[hybrid DFT (HSE06)] Br2 Hg3 in C2/m, No. 12: calculated smallest valence-to-conduction band separation at the same k-point = 2.07 eV
[DFT (r2SCAN)] Ca1 P2 Zn1 in P4/mmm, No. 123: width of the spectral range with hyperbolic behavior = 0.00 eV, chroma = 6, CIELAB lightness = 80, red–green coordinate a* = 4, CIELAB b* = 5, plasma energy (minimum over polarisation directions) = 3.90 eV
[DFT (r2SCAN)] Pr4Sc3Rh5O18 in P21 (remark: 4f levels left out): calculated bandgap energy = 1.16 eV
[HSE06+D3] Br2 Ge1 La2 in R-3m, No. 166: calculated bandgap energy = 0.69 eV
[G0W0 with spin-orbit coupling] SnO in Cmce: calculated bandgap energy = 2.33 eV; vs experiment: SnO (P4/nmm): band gap = 0.7 eV
[r2SCAN+rVV10] Ge1 Te1 in R-3m, No. 166: mean atomic volume = 29.2 Å^3/atom; vs experiment: Ge1 Te1 (Fm-3m): volume = 26.81 Å³/atom (diffraction)
[r2SCAN+rVV10] Ag2 Ge1 P2 in I-42d, No. 122: mass per unit volume = 6.13 g cm⁻³, cohesive energy = 3.50 eV/atom, DOS at E_F = 0.009 per eV per atom
[r2SCAN+D3] L-SbOF in Pnma, No. 62: formation energy from the elements = -1.92 eV/atom
[DFT-PBEsol] TiWC2 in P63/mmc: magnetic moment per atom = 0.00 μ_B/atom
[DFT (r2SCAN)] S2 Se1 Zr2 in Immm, No. 71: mean atomic volume = 21.6 Å^3/atom
[DFT (r2SCAN)] Be2Zn in Fd-3m: magnetic moment per atom = 0.00 μ_B/atom
[r2SCAN with independent particles and HSE06's gap, at 589 nm] Al1 In1 S4 Si1 in Fdd2, No. 43: birefringence at 589 nm (if below the direct band gap) = 0.085, refractive index n at 589 nm (below the direct band gap) = 2.42
[hybrid DFT (HSE06)] Cl3 Hg1 Mg1 in Immm, No. 71: calculated bandgap energy = 2.09 eV
[PBEsol, fully quasi-harmonic] Ag3 Ca3 P2 Tl1 in P-62m, No. 189: mean linear thermal expansion coefficient at 300 K (full QHA, PBEsol) = 20.9 ppm/°C
[r2SCAN+rVV10] Br8 Th1 Ti1 in I-4, No. 82: mean atomic volume = 33.8 Å^3/atom
[PBEsol, harmonic] NaAu4Zn2 in I4/mmm: PBEsol frequency of the lowest zone-center optical mode (imaginary given as negative) = 35 1/cm, ω_max(Γ) (PBEsol, no NAC) = 216 1/cm, minimum phonon wavenumber over wave vectors that double the unit cell (DFT-PBEsol, negative when imaginary) = 28 1/cm, GGA-PBEsol frequency of the leading phonon instability (negative, 0 if absent) = 0 1/cm, maximum phonon frequency (PBEsol) = 217 1/cm, average phonon frequency (PBEsol) = 110 1/cm